With GW (G₀W₀@r2SCAN), we obtain for K$_2$PtS$_2$ [Immm, No. 71] (start: r²SCAN) a calculated E$_g$ of 2.79 eV.
With HSE06, we obtain for TlTeO$_3$F$_3$ [R3, No. 146] a calculated E$_g$ of 2.39 eV.
Calculations on Li$_2$TeBr$_6$ [P$\bar{3}$1m, No. 162] with HSE06 yield a calculated E$_g$ of 2.89 eV.
Calculations on RhIrO$_4$ [Cmmm, No. 65] with r²SCAN yield a calculated E$_g$ of 0.00 eV.
Calculations on HfTaO3N [P21] with HSE06 yield a calculated E$_g$ of 4.34 eV. Experimentally, Ta0.5Hf0.5N0.5O1.5 (alloy, P21/c) has a band gap of 2.27 eV (diffuse reflectance).
Calculations on Si4O7(OH)2 [C2/c] with DD-r2SCANH yield a calculated E$_g$ of 10.54 eV.
With HSE06, we obtain for CsTaI$_6$ [R$\bar{3}$, No. 148] a calculated E$_g$ of 1.68 eV.
Calculations on SmZn5 [P6/mmm] with PBE (remark: 4f levels left out) yield a calculated E$_g$ of 0.00 eV.